Simulation summary

* InCuMg2Se4 (P1), Cm-type order, 46% pairs of dissimilar atoms: DFT-r2SCAN cell volume per atom 25 Å^3/atom
* Sn3TiS4Te4 (C2): MACE-MPA-0 (machine-learned potential) cell volume per atom 28 Å^3/atom
* W5Nb2 (R-3m): DFT-PBEsol theoretical electronic band gap 0.0 eV
* InB3NP3 (Pm): DFT-r2SCAN unit cell dimension a 5.698 Å, lattice parameter b 2.672 Å, length of lattice vector c 7.449 Å, crystal density 3.934 g/cm3, average nearest-neighbor distance 1.884 Å, conventional unit-cell parameter β 108.9 deg
* Pb2H6Zn (P2_1/c): r2SCAN-L conduction-band effective mass 0.33 m_0
* GaAlIn3P2As3 (Pm), ε_[001] = -1.6%, uniaxial: Hartree-Fock theoretical min. direct gap 6.729 eV
* Al2CoSO8 (Cmmm), (001)-plane biaxial strain: -1.6%: PBEsol+SOC magnetic moment per atom 0.1 μB/atom
* CuTiB (Cmcm): AM05 (remark: doubtful: it includes the strain energy of another functional's geometry) formation energy from the elements -0.7 eV atom⁻¹
* 1T-germanium disulfide (P-3m1): RPA@r2SCAN formation energy from the elements -0.4 eV atom⁻¹ [experiment: GeS2 (phase not stated): formation enthalpy -125.4 kJ/mol (298 K)]
* Ti2HfTe6 (P-31c): HSE06+D3(BJ) average DOS within approximately ±0.4 eV of the Fermi level 0.276 states/eV per atom
* Ag3Zr (Pm-3m): RPA@PBEsol (remark: doubtful: it includes the strain energy of another functional's geometry) formation energy from the elements 0.2 eV atom⁻¹
* InNiPtMg (F-43m), ε_[111] = -1%, uniaxial: PBEsol+DMFT largest persistent d-electron local moment in the paramagnet 0.137 μ_B, largest instantaneous d-electron local moment 0.925 μ_B, quasi-particle mass in units of the bare band mass 1.303
* Nb3Si5C8 (P3m1): optB88-vdW (remark: doubtful: it includes the strain energy of another functional's geometry) formation energy from the elements 0.0 eV atom⁻¹
* Sc5BSn3 (P6_3/mcm): DFT-r2SCAN formation energy from the elements -0.7 eV atom⁻¹
* HfTe5 (hafnium pentatelluride) (Cmcm), ε_[100] = -3%, uniaxial: PET-MAD-S 1.6+D3(BJ) (machine-learned potential) cell volume per atom 33 Å^3/atom [experiment: unstrained HfTe5 (Cmcm): volume 32.95 Å³/atom (diffraction)]
* Zn4PdU (F-43m): mBEEF magnetic moment per atom 0.6 μB/atom
* EuFCl (P4/nmm), +2% uniaxial strain along [001]: r2SCANh theoretical electronic band gap 1.8 eV
* Ca3SiO (Pnma), at 4.5 GPa: GW (G0W0 from HSE06) theoretical electronic band gap 0.8 eV [experiment: Ca3SiO (Pnma) at ambient pressure: band gap 0.87 eV (powder, diffuse reflectance)]
* C4O2Se4 (P2_1/c), (010)-plane biaxial strain: -0.75%: HSE06+D3 theoretical min. direct gap 3.499 eV, orientationally averaged effective hole mass (harmonic average) 3.420 m_0, E_strain 0.283 meV atom⁻¹, direction-averaged in-plane stress σip (positive for tension) -0.235 GPa
* Mo2Zr3C2N3 (R3m), external pressure of 5 GPa: AM05 average DOS within approximately ±0.2 eV of the Fermi level 0.441 states/eV per atom
* Tl3NaS2 (P-4m2): HLE16 orientationally averaged effective hole mass (harmonic average) 0.274 m_0
* InNi2Pd (I-4m2): DFT-HSE06 (remark: doubtful: it includes the strain energy of another functional's geometry) formation energy from the elements -0.2 eV atom⁻¹
* Fe2WCSn (P4/mmm), -1% biaxial strain in the (001) plane: BLYP average DOS within approximately ±0.2 eV of the Fermi level 0.596 states/eV per atom, spin polarization near the Fermi level -42.66 %, maximum spin magnetic moment on a single atom 1.851 μ_B
* In2Cd2AuRh (P4/mmm): HSE12s average DOS within approximately ±0.4 eV of the Fermi level 0.398 states/eV per atom